Task: estimate the DFT (PBE) result for D022 NbAl3 in I4/mmm.
Answer: crystallographic density D$_{x}$ 4.513 g/cm^3, mean nearest-neighbor separation 2.722 angstrom, lattice parameter a 3.850 angstrom, unit-cell edge length c 8.631 angstrom and average distance from the Nb site to its 12 nearest neighbors 2.835 angstrom
Experiment gives NbAl3 (I4/mmm) a = 3.841, c = 8.641 Å. Experiment gives NbAl3 (DO22, I4/mmm) a density of 4.5 g/cm³ (approximate).

Task: estimate the HSE06@PBE result for MgCdZn$_{2}$O$_{4}$ in P3m1 (-2.25% isotropic strain within the (0001) plane).
Answer: calculated smallest direct gap 1.868 eV

Task: estimate the DFT (PBEsol) result for KNaTa$_{2}$O$_{6}$ in P4/mmm (remark: doubtful).
Answer: hole eff. mass (directional harmonic avg.) 1.536 m_e

Task: estimate the DFT (r2SCAN) result for Al2Cu in P4/mmm.
Answer: near-Fermi-level density of states (DOS, window half-width ≈ 0.2 eV) 0.263 states/eV per atom

Task: estimate the PET-MAD-S 1.6 (machine-learned potential) result for CaZn$_{2}$Sb$_{2}$ in P-3m1.
Answer: formation energy per atom -0.58 eV per atom

Task: estimate the DFT (PBEsol) result for Ta$_{3}$CN$_{2}$ in Amm2 (-1.2% isotropic strain within the (001) plane).
Answer: longest C–neighbour distance in the first coordination sphere 2.157 angstrom and ε$_{zz}$ (z normal to the (001) plane) 0.919 %

Task: estimate the DFT (r2SCAN) result for WMo$_{3}$Te$_{8}$ in Imm2 (under 6 GPa pressure) (remark: doubtful).
Answer: electron effective mass m* 0.41 m_e

Q: What does HSE06@PBE give for Zr$_{2}$GeSiO$_{8}$ in I-4 (uniaxially strained by +2.4% along [110])?
A: The calculated smallest direct gap is 6.031 eV.

Task: estimate the SevenNet-0 (machine-learned potential) result for wurtzite zinc oxide in P6$_{3}$mc (-0.75% isotropic strain within the (0001) plane).
Answer: cell volume per atom 12.3 Å³/atom
In the lab, unstrained ZnO (P63mc) shows a volume of 11.90 Å³/atom (298 K, diffraction).

Q: What does DFT (r2SCAN) give for Ni$_{2}$AsO$_{5}$ in I4$_{1}$/amd?
A: The total magnetic moment per atom is 0.38 μB/atom.

Q: What does DFT (PBEsol) give for Be$_{2}$Ir$_{4}$GaAl in R-3m (+1.6% isotropic strain within the (0001) plane)?
A: The cell volume per atom is 12.5 Å³/atom.

Task: estimate the DFT (LDA) result for MgLa$_{2}$S$_{4}$ in Fd-3m.
Answer: cell volume per atom 27.2 Å³/atom

Q: What does DFT (r2SCAN) give for β-silicon nitride in P6$_{3}$/m ((0001) in-plane biaxial strain of -2.4%, no out-of-plane cell relaxation)?
A: The minimum optical phonon frequency ω$_{min}$ at the Γ point (imaginary modes negative) is 167.4 cm-1 and the one-third of the trace of the high-frequency dielectric tensor is 3.960.
In the lab, unstrained Si3N4 (P63/m) shows an electronic permittivity of 4.

Q: What does DFT (PBE) give for cubic barium stannate (starting from the P4mm structure)?
A: The energy relative to the Pm-3m phase is 0.00 meV per atom.

Task: estimate the Stillinger-Weber (force field) result for Cd$_{3}$S$_{2}$Te in P3m1 ((0001) in-plane biaxial strain of -3%, no out-of-plane cell relaxation).
Answer: minimum optical phonon frequency ω$_{min}$ at the Γ point (imaginary modes negative) 58.87 cm-1

Q: What does PET-OMAD-S (machine-learned potential) give for Sn$_{2}$CGe in P-4m2?
A: The C$_{44}$ is 40.67 GPa.

Q: What does rev-vdW-DF2 give for TiMoSTe$_{3}$ in P3m1 (uniaxially strained by -1.5% along [0001])?
A: The cell volume per atom is 24.2 Å³/atom.

Task: estimate the DFT (PBEsol) result for Ca$_{3}$ZnO$_{4}$ in P4/mmm (same cell size and shape as Ca$_{3}$CdO$_{4}$).
Answer: calculated E$_{g}$ 2.20 eV

Q: What does DFT (PBEsol) give for a 2D sheet of In$_{2}$SeS (in-plane strain: -1.5%, biaxial)?
A: The mean nearest-neighbor separation is 2.546 angstrom, the vertical distance between the top and bottom atoms is 5.502 angstrom, the shortest center-to-vertex distance in the Se coordination polyhedron is 2.614 angstrom and the longest Se–neighbour distance in the first coordination sphere is 2.628 angstrom.

Task: estimate the DFT (PBEsol) result for BiFeS$_{3}$ in R3m (under 2 GPa pressure).
Answer: near-Fermi-level density of states (DOS, window half-width ≈ 0.2 eV) 0.684 states/eV per atom, spin polarisation of the electronic states near the Fermi level -50.99 % and maximum spin magnetic moment on a single atom 2.147 Bohr magnetons

Q: What does DFT (LDA) give for Ge$_{5}$Si in Imm2 (+0.75% isotropic strain within the (001) plane)?
A: The calculated smallest direct gap is 0.697 eV.

Q: What does DFT (r2SCAN) give for Sn3Si4Ge7 in R3m (+1.5% biaxial strain in the (0001) plane)?
A: The total energy per atom referenced to zero strain is 5.180 meV per atom and the mean biaxial stress (tension positive) is 2.221 GPa.

Task: estimate the MACE-MPA-0 (machine-learned potential) result for ScBi$_{2}$FeO$_{6}$ in R3.
Answer: C$_{44}$ 36.37 GPa, Hill-averaged Poisson ratio 0.324, longitudinal wave speed c$_{L}$ in a polycrystal 4.677 km s⁻¹, isotropic aggregate V$_{S}$ 2.387 km s⁻¹ and Debye characteristic temperature from elastic data 333.0 K

Q: What does DFT (PBEsol) give for PdPb2Zn in Pmm2?
A: The cell volume per atom is 22.5 Å³/atom.